Computed values

Calculations on SnIn4Au3Ba2 in #115 with DFT (r2SCAN) yield a volume of 27.1 Å³/atom.
Calculations on C4H10Cl4O2W in #9 with r2SCAN+rVV10 yield a volume of 12.3 Å³/atom. Experimentally, C4H10Cl4O2W (Cc) has a volume of 12.77 Å³/atom (100 K, diffraction).
Calculations on Mg4LaCa5 in #123 with DFT (r2SCAN) yield a volume of 33.4 Å³/atom.
With DFT (r2SCAN), we obtain for K2Ga2Sn in I4/mmm a volume of 31.6 Å³/atom.
With DFT (r2SCAN), we obtain for RhInZnO4 in #74 a volume of 11.8 Å³/atom.
Calculations on Au2Nb3 in #139 with DFT (r2SCAN) yield a volume of 17.7 Å³/atom. Experimentally, it has a volume of 17.34 Å³/atom (diffraction).
Calculations on Ru3WSc2 in #65 with DFT (r2SCAN) yield a volume of 15.8 Å³/atom.
Calculations on MoGaScO6 in #102 with DFT (r2SCAN) yield a volume of 11.0 Å³/atom.